Simulation summary

revPBE predicts that tetragonal CeVO₄ [I4₁/amd] has a V/N of 15.1 Å3/atom. Experiment gives it a volume of 14.62 Å³/atom (diffraction).

DFT-PBEsol predicts that AlSb [F-43m] has a V/N of 29.2 Å3/atom. Experiment gives it a volume of 28.86 Å³/atom (diffraction).

r2SCANh predicts that CrCl₂ [Pnnm] has a V/N of 23.4 Å3/atom. As measured, it has a volume of 22.88 Å³/atom (diffraction).

PET-MAD (a learned potential that was trained on r2SCAN), at its own relaxed structure and not DFT's predicts that B11 TiAu [P4/nmm] has a V/N of 16.9 Å3/atom. In the lab, TiAu (Pm-3m) shows a volume of 17.23 Å³/atom (diffraction).